Computed values

Formula; Space group; System; Theory; Remark; Result; experimental value
Cu4Zn3; Immm; at 5 GPa; AM05; -; density of states within about 0.2 eV of the Fermi level 0.258 states/eV per atom; -
Sc₂CoGa; P4/mmm, No. 123; -; MS-B86bl; -; magnetic moment 0.19 μB per atom; -
W₂IrRh₃Al₂; Cmmm, No. 65; -; hybrid DFT (HSE06); -; density of states within about 0.4 eV of the Fermi level 0.221 states/eV per atom; -
GaAlN2; Pmm2; -; SOGGA11; doubtful: it includes the strain energy of another functional's geometry; formation energy -0.84 eV per atom; -
Mg₄ZnSeTe₄; Cm, No. 8; -; DFT-PBEsol; -; "density 4.067 g/cm³; mean distance to the nearest neighbour 2.649 Å; lattice constant a 14.68 Å; lattice constant b 4.421 Å; lattice constant c 10.84 Å; β of the conventional cell 119.2 °"; -
Zn₃STe₂; C222, No. 21; biaxial ε∥ = -1.5%, (001) plane; DFT (r2SCAN); -; volume 22.7 Å³ per atom; -
TiNbCo₄; F4̄3m, No. 216; -; DFT-PBEsol; -; volume 11.9 Å³ per atom; -
CdZnSSe; R3m, No. 160; in the MgZnSSe lattice; DFT (r2SCAN); -; computed band gap 1.86 eV; Cd0.5Zn0.5S0.5Se0.5 (wurtzite, P63mc): band gap = 2.43 eV (film, 300 K, optical transmission)
ZrTiNi₂Si₂; P4̄m2, No. 115; -; DFT (r2SCAN); -; "hole mass (harmonic mean over directions) 0.795 m_e; shear modulus (Hill average) 95.27 GPa; Young's modulus (Hill average) 239.0 GPa; elastic constant C11 294.5 GPa; elastic constant C12 93.68 GPa"; -
Ca₃TaO₆; C2/m, No. 12; biaxial ε∥ = +3%, (100) plane; DFT (r2SCAN); -; volume 14.1 Å³ per atom; -
SrHOCl; P63mc; +2.25% biaxial strain in the (11-20) plane, other dimensions held; DFT (r2SCAN); -; "energy relative to the unstrained cell 4.277 meV/atom; mean in-plane stress, positive in tension 1.810 GPa"; -
trigonal selenium; -; strained +1.5% in shear between [112̄0] and [0001]; mBJ; -; electron effective mass 0.43 electron masses; -
Ti₂W₅; C2/m, No. 12; -; EAM (force field); -; bulk modulus 226 GPa; -
Li8SnGeO8; Amm2; -; evGW@r2SCAN; -; "onset of strong absorption (10 per μm) 7.121 eV; reflectance at 589 nm 5.461 %; refractive index at 589 nm 1.610; extinction coefficient at 589 nm 0.000; refractive index at 193 nm 1.828; extinction coefficient at 193 nm 0.000"; -
Sr₃Al₃Ge₂TaO₁₄; P321, No. 150; in the Sr₃Ga₃Ge₂TaO₁₄ lattice; hybrid DFT (HSE06); -; computed smallest direct gap 5.758 eV; -
CaIrO3; P6322; +1.5% biaxial strain in the (0001) plane; hybrid DFT (HSE06); -; "density of states within about 0.2 eV of the Fermi level 0.391 states/eV per atom; mean in-plane stress, positive in tension 2.922 GPa"; -